First-principles data

| crystal | space group | system | method | remark | result | observed |
|---|---|---|---|---|---|---|
| Bi3Te4 | R-3m | 2D sheet, 2 layers | v2-sregTM | doubtful | electronic density of states near the Fermi level (within about 0.2 eV) 0.425 states/eV per atom | - |
| CrPt2Al | P4/mmm | neutral platinum vacancy (V_{Pt}), 32-atom cell | DFT (r2SCAN) | - | mean radial displacement of the defect's first coordination shell (positive outward) -0.036 Å; greatest distance moved by any host atom 0.092 Å | - |
| V4ZnC2S | P-6m2 | neutral zinc vacancy (Vac_{Zn}), 32-atom cell | DFT (PBEsol) | - | electronic density of states near the Fermi level (within about 0.4 eV) 0.668 states/eV per atom | - |
| Cs2RuO2Cl4 | I4/mmm | (100) surface, 14.5 Å film | HISS+SOC | - | calculated minimum direct energy gap 3.741 eV | - |
| thortveitite-type indium pyrosilicate | - | iron incorporated on the silicon sublattice (Fe_{Si}), 1 in 8 | r²SCAN+rVV10 | - | total spin magnetic moment of the cell 4 Bohr magnetons; maximum atom-resolved spin moment 3.032 Bohr magnetons | - |
| KMnCl3 (potassium manganese trichloride) | P21/m | (010)-oriented surface, 7.8 Å film | DFT (r2SCAN) | not the ground state | maximum atom-resolved spin moment 4.463 Bohr magnetons | - |
| ordered Al0.25In0.5Ga0.25As | P-42m | - | PBEsol+D3(BJ) | - | calculated energy band gap 0.19 eV | - |
| pyrochlore lanthanum stannate | - | sodium incorporated on the tin sublattice (Na_{Sn}), 1 in 8 | DFT (r2SCAN) | - | total spin magnetic moment of the cell 3 Bohr magnetons; maximum atom-resolved spin moment 0.366 Bohr magnetons | - |
| LiCu3MnSe4 | P-43m | iron incorporated on the manganese sublattice (Fe_{Mn}), 1 in 4 | hybrid DFT (HSE06) | - | total spin magnetic moment of the cell 13 Bohr magnetons; maximum atom-resolved spin moment 4.067 Bohr magnetons | - |
| KCuTe | P63/mmc | (11-20)-oriented surface, 6.6 Å film | hybrid DFT (HSE06) | - | ionization energy 4.87 eV | - |
| OsOCl2 | Immm | - | r²SCAN+D3(BJ) | - | a 3.595 Å; unit-cell parameter c 11.05 Å; mass per unit volume 6.258 g/cm³; average nearest-neighbor distance 2.121 Å; mean Cl–neighbor distance (2 nearest neighbors) 2.392 Å | a = 3.575 Å (on the paper's own axes) |
| CaCu2AlS4 | I-42m | neutral sulfur on the aluminum site (S_{Al}), 32-atom cell, from the pure elements | hybrid DFT (HSE06) | doubtful: it includes the strain energy of another functional's geometry | formation energy E_f 4.56 eV | - |
| CaMgS2 | - | thin film exposing the (001) face, about 8 Å thick (on the ordered crystal's own axes), with Cu for the outermost Mg | DFT (r2SCAN) | - | electronic density of states near the Fermi level (within about 0.2 eV) 0.508 states/eV per atom | - |
| VPd3 | Pm-3m | Fe substituting for V, 1 in 8 | DFT (r2SCAN) | - | electronic density of states near the Fermi level (within about 0.4 eV) 0.893 states/eV per atom; spin polarization P close to the Fermi level 50.16 %; maximum atom-resolved spin moment 3.555 Bohr magnetons | - |
| PdNiIn3 | P-3m1 | (10-10)-oriented surface, 3.8 Å film | DFT (PBEsol) | - | surface energy 1.32 J/m² | - |
| NbTi5C6 | P-3m1 | magnesium incorporated on the titanium sublattice (Mg_{Ti}) (site 1 of 3), 1 in 20 | DFT (r2SCAN) | - | electronic density of states near the Fermi level (within about 0.4 eV) 0.189 states/eV per atom | - |
| Rb2CuAuCl6 | I4/mmm | (100)-oriented surface, 7.0 Å film | DFT (LDA) | - | EA 5.14 eV | - |
| CoAl6Si2 | P31m | neutral aluminum vacancy (V_{Al}) (12-fold site), 27-atom cell | vdW-DF2 | - | electronic density of states near the Fermi level (within about 0.4 eV) 0.331 states/eV per atom | - |
| La2Rh4ZnGe3 | C222 | As substituting for Ge (4-fold site), 1 in 9 | rev-vdW-DF2 | - | electronic density of states near the Fermi level (within about 0.4 eV) 0.589 states/eV per atom | - |
| ordered Cs0.5Rb0.5InO | Cm | - | TASK | - | calculated minimum direct energy gap 2.630 eV | - |
| GeSi3 | Pmm2 | neutral Si vacancy (next to 2 Ge and 2 Si), 32-atom cell, Ge-rich | optB86b-vdW | doubtful: it includes the strain energy of another functional's geometry | formation energy E_f 2.75 eV | - |
| Sc2Pd3Sn2 | R3m | (11-20)-oriented surface, 4.5 Å film | HISS | - | calculated energy band gap 0.00 eV | - |
| Ta2Nb5N7 | P-6m2 | - | MACE-MPA-0 (machine-learned potential) | - | formation energy per atom -1.09 eV per atom | - |
| ordered Hg0.5Zn0.5O | I-42d | (110)-oriented surface, 3.5 Å film | DFT (r2SCAN) | - | average nearest-neighbor distance 1.889 Å; slab thickness d between the centres of the outermost atoms 2.634 Å; smallest interatomic separation 1.822 Å | - |
| Sc3Ir2Zn | P4/mmm | (101)-oriented surface, 6.1 Å film | v2-sregTM | doubtful | electronic density of states near the Fermi level (within about 0.2 eV) 1.006 states/eV per atom | - |
| Ti2NbSn | Ama2 | (110) surface, 6.4 Å film | DFT (PBEsol) | - | surface energy 1.94 J/m² | - |
| ordered W0.6875Mo0.3125 | Pm | neutral tungsten vacancy (V_{W}) (site 1 of 8), 32-atom cell, W-rich | PET-OMat-S (machine-learned potential) | - | formation energy E_f 3.22 eV | - |
| CrCuAl | P4/nmm | neutral aluminum on the copper site (Al_{Cu}), 24-atom cell, from the pure elements | hybrid DFT (HSE06) | doubtful: it includes the strain energy of another functional's geometry | formation energy E_f 0.44 eV | - |
| Rh2CoAl | P3m1 | (11-20)-oriented surface, 5.4 Å film | hybrid DFT (HSE06) | - | calculated energy band gap 0.00 eV | - |
| La2CoGe2 | C2/m | - | optPBE-vdW | - | electronic density of states near the Fermi level (within about 0.4 eV) 0.839 states/eV per atom | - |
| SbSeCl | R-3m | 2D sheet, 2 layers | TASK | - | EA 3.90 eV | - |
| HfTiNbSn | P4mm | (110)-oriented surface, 12.3 Å film | DFT (r2SCAN) | - | average nearest-neighbor distance 2.834 Å; slab thickness d between the centres of the outermost atoms 10.65 Å; smallest interatomic separation 2.749 Å | - |